Within PBEsol, chromium monoboride [Cmcm, No. 63] is found to have a speed of sound (shear waves, polycrystal) of 6.052 km/s and a Debye temperature Θ$_{D}$ from the average sound velocity of 989.7 K. cubic calcium metasilicate perovskite (ε$_{biax}$ = +1.5% in the (110) plane) was studied in HSE06, where its computed direct gap E$_{g}$,dir equals 6.482 eV, its ΔE vs. the undeformed cell equals 6.999 meV/atom and its average of the two in-plane principal stresses (tension taken as positive) equals 8.019 GPa. Within SCAN+rVV10, c-boron arsenide (+2% uniaxial deformation along [001]) is found to have a ΔE vs. the undeformed cell of 4.481 meV/atom and a uniaxial stress (tension positive) of 5.333 GPa. CsSnTeS$_{2}$ [P1, No. 1] was studied in PET-OMat-S+D3(BJ) (machine-learned potential), where its formation energy equals -0.68 eV/atom. ZrMo$_{2}$SiC$_{4}$ [P3m1, No. 156] (ε$_{biax}$ = -1% in the (10-10) plane) was studied in PET-OMat-S (machine-learned potential), where its volume equals 12.9 Å^3/atom. Na$_{2}$HgBr$_{2}$I$_{2}$ [P1, No. 1] was studied in r²SCAN, where its hole conductivity effective mass (directional harmonic mean) equals 1.249 m_0. Lu$_{2}$VAsO$_{8}$ [I-4m2, No. 119] was studied in mBEEF, where its volume equals 12.8 Å^3/atom. Within r²SCAN, Hf$_{3}$MoN [Pm-3m, No. 221] is found to have a formation energy of -0.72 eV/atom. Within HSE12, BaMg$_{4}$Sn$_{2}$Si [P4/mmm, No. 123] is found to have a lowest optical phonon frequency at Γ (imaginary shown as negative) of 55.57 cm^-1. MgSc$_{3}$FeCo [I4/mmm, No. 139] was studied in r²SCAN (remark: doubtful: the cells may be in different spin or electronic states, so their differences needn't come from the stated change), where its ω$_{max}$(Γ) of the simulation cell equals 322.6 cm^-1 and its mixing energy relative to MgSc$_{3}$Co$_{2}$ and MgSc$_{3}$Fe$_{2}$ in the P4/mmm structure equals 18.73 meV/atom. Within PBEsol+D3, Au$_{3}$Ga$_{3}$SSe$_{5}$ [Cm, No. 8] is found to have a computed electronic band gap of 0.00 eV. ZnAt$_{2}$ [P-3m1, No. 164] was studied in BEEF-vdW, where its formation energy equals -0.57 eV/atom. wurtzite BeO [P63mc] (-1.5% biaxial strain in the (11-20) plane) was studied in Tersoff (force field), where its ΔE vs. the undeformed cell equals 5.543 meV/atom and its average of the two in-plane principal stresses (tension taken as positive) equals -8.181 GPa. Within SevenNet-0 (machine-learned potential), Ag$_{2}$In$_{2}$TeSe$_{3}$ [C2, No. 5] is found to have a B$_{0}$ of 39 GPa. Within optB88-vdW, YZrSb2 [R-3m] is found to have a formation energy of -0.90 eV/atom. Ba$_{2}$CuAu [P6$_{3}$/mmc, No. 194] (-1.5% uniaxial deformation along [1-100]) was studied in r²SCAN (remark: without LO-TO splitting), where its highest phonon wavenumber at q = 0 (without LO–TO splitting) equals 140 cm^-1. CdHg2ZnTe4 [P-4m2] (-1% biaxial strain in the (110) plane) was studied in PET-OMat-S (machine-learned potential) (remark: without LO-TO splitting), where its highest phonon wavenumber at q = 0 (without LO–TO splitting) equals 164 cm^-1. Ca$_{2}$TiO$_{4}$ [Pbam, No. 55] was studied in SevenNet-0 (machine-learned potential), where its formation energy equals -3.09 eV/atom. Ba$_{2}$ZrHfO$_{6}$ [Fm-3m, No. 225] was studied in evGW0@r2SCAN, where its computed direct gap E$_{g}$,dir equals 5.203 eV. Within PBEsol, TiAg$_{2}$In [P2/m, No. 10] (remark: without LO-TO splitting) is found to have a highest phonon wavenumber at q = 0 (without LO–TO splitting) of 219 cm^-1. PdNiIn$_{2}$ [Fm-3m, No. 225] was studied in OFR2, where its DOS within ~0.2 eV of E$_{F}$ equals 0.389 states/eV per atom and its average band velocity magnitude at E$_{F}$ equals 8.894 10⁵ m/s. Within HSE06, TaPd$_{2}$ [Immm, No. 71] (ε$_{biax}$ = -1.5% in the (100) plane) is found to have a volume of 15.4 Å^3/atom. Experimentally, unstrained TaPd2 (Immm) has a volume of 15.36 Å³/atom (diffraction). Ge$_{4}$C [R3m, No. 160] (ε$_{biax}$ = +2% in the (0001) plane) was studied in PBEsol, where its DOS within ~0.2 eV of E$_{F}$ equals 0.125 states/eV per atom, its ΔE vs. the undeformed cell equals 7.959 meV/atom and its average of the two in-plane principal stresses (tension taken as positive) equals 3.384 GPa. Within optB88-vdW, TaTi$_{2}$C [P6$_{3}$/mmc, No. 194] is found to have a DOS within ~0.2 eV of E$_{F}$ of 0.953 states/eV per atom. Within HSE06, LiCuIn$_{2}$Te$_{4}$ [I-4, No. 82] is found to have a ρ of 5.301 g/cm^3, a mean nearest-neighbour (NN) spacing of 2.683 Å, a unit-cell parameter a of 6.333 Å, a cell length c of 12.66 Å, a mean bond length at the Cu site for 4-fold coordination of 2.623 Å and a mean bond length at the Li site for 4-fold coordination of 2.734 Å. Within r²SCAN, Si5CGe4 [R3m] (-2% uniaxial strain along [0001]) is found to have a mean ε$_{trans}$ of 0.372 %. rhombohedral BTO [R3m, No. 160] (ε$_{biax}$ = +2% in the (10-10) plane) was studied in r²SCAN (remark: without LO-TO splitting), where its highest phonon wavenumber at q = 0 (without LO–TO splitting) equals 556 cm^-1. In the lab, unstrained BaTiO3 (R3m) shows a highest zone-centre phonon of 522 cm⁻¹ (single crystal, Raman scattering). MgCdZn$_{2}$Se$_{4}$ [Pmm2, No. 25] was studied in PBEsol (remark: doubtful), where its low-frequency dielectric constant equals 9.7. Within MEAM (force field), L12 PtNi3 [Pm-3m] (+1.5% biaxial strain in the (001) plane) is found to have a volume of 12.1 Å^3/atom. Within PET-OMat-S (machine-learned potential), SnSi$_{5}$C$_{6}$ [P1, No. 1] is found to have an isotropic shear modulus μ (Hill approximation) of 136.4 GPa, a VRH Young's modulus of 323.9 GPa, an ω$_{max}$(Γ) of the simulation cell of 942.4 cm^-1, a mixing energy relative to SiC and SnC in the Imm2 structure of 63.98 meV/atom, a VRH Poisson's ratio of 0.188 and a longitudinal acoustic velocity (polycrystalline average) of 9.556 km/s. LuIn3GaN5 [R3m] was studied in r²SCAN, where its ρ equals 7.319 g/cm^3, its mean nearest-neighbour (NN) spacing equals 2.100 Å, its unit-cell parameter a equals 3.483 Å, its cell length c equals 42.72 Å and its Lu-site bond length averaged over the 4 nearest neighbours equals 2.164 Å. Within r²SCAN, Y$_{2}$SiGeO$_{7}$ [P2$_{1}$/m, No. 11] is found to have a ρ of 4.456 g/cm^3, a mean nearest-neighbour (NN) spacing of 1.769 Å, a unit-cell parameter a of 5.167 Å, a b lattice parameter of 8.061 Å, a cell length c of 7.437 Å and a β angle of the conventional unit cell of 110.0 °.